Calculations on tetragonal Ta8CoSi3 [P422, no. 89] with r2SCAN yield a cell volume per atom of 15.9 Å3/atom.

Calculations on orthorhombic NbPd2 [Immm, no. 71] (at 4 GPa) with HSE06 yield a cell volume per atom of 15.2 Å3/atom.

Calculations on rhombohedral ordered Mg0.25Zn0.75O [R-3m, no. 166] with PET-OMat-S (machine-learned potential) yield a cell volume per atom of 10.1 Å3/atom.

Calculations on HgSnSe [Cmme] (at 6 GPa) with LDA yield a cell volume per atom of 22.5 Å3/atom.

Calculations on monoclinic CaAg2SiSTe3 [Cm, no. 8] with r2SCAN yield a cell volume per atom of 29.4 Å3/atom.

With SevenNet-l3i5 (machine-learned potential), we obtain for trigonal Li3LaBi2 [P-3m1, no. 164] a cell volume per atom of 24.7 Å3/atom. As measured, Li3LaBi2 (P-3m1) has a volume of 24.06 Å³/atom (200 K, diffraction).

Calculations on monoclinic ScPSe3 [P2_1/m, no. 11] with PET-OMAD-S+D3(BJ) (machine-learned potential) yield a cell volume per atom of 20.8 Å3/atom.

Calculations on cubic ScZrRuZn [F-43m, no. 216] with AM05 yield a cell volume per atom of 17.1 Å3/atom.

With r2SCAN+rVV10, we obtain for monoclinic Hg6SeSTe4 [C2, no. 5] a cell volume per atom of 29.2 Å3/atom.

With SevenNet-0+D3(BJ) (machine-learned potential), we obtain for monoclinic MgCdSeTe [Cc, no. 9] a cell volume per atom of 30.1 Å3/atom.

With HSE06, we obtain for monoclinic AlBiO3 [C2/m, no. 12] (-1% biaxial strain in the (001) plane) a cell volume per atom of 12.1 Å3/atom.

With PBEsol, we obtain for Pb3CdSnS5 [R3m] (-0.5% uniaxial strain along [0001]) a cell volume per atom of 24.0 Å3/atom.

Calculations on cubic NbWV4 [F-43m, no. 216] with PBEsol yield a cell volume per atom of 14.3 Å3/atom.

Calculations on tetragonal LaMg2Ag4 [I4/mmm, no. 139] with HSE06 yield a cell volume per atom of 21.2 Å3/atom.

With AM05, we obtain for B4P2BiSb [P-4m2] a cell volume per atom of 14.9 Å3/atom.

Calculations on orthorhombic Mg4Bi2AsPO12 [Amm2, no. 38] with PBEsol yield a cell volume per atom of 12.7 Å3/atom.